2H-tin disulfide (P-3m1, trigonal) by HSE06 -> calculated minimum direct energy gap 2.78 eV [lab value: smallest direct gap = 2.88 eV (optical measurement)]
Na2Ga2GeS6 (Fdd2, orthorhombic) by PBEsol -> average volume per atom 23 Å³ per atom [lab value: volume = 23.31 Å³/atom (293 K, diffraction)]
calcium hexaboride (Pm-3m, cubic) by optB88-vdW -> heat of formation -0.5 eV per atom [lab value: formation enthalpy = -28.6 kcal/mol (298 K)]
hexagonal perovskite Ba5Nb4O15 by vdW-DF2 -> cell parameter a 5.947 Å, cell parameter along the c axis 12.094 Å [lab value: a = 5.79, c = 11.794 Å (powder XRD)]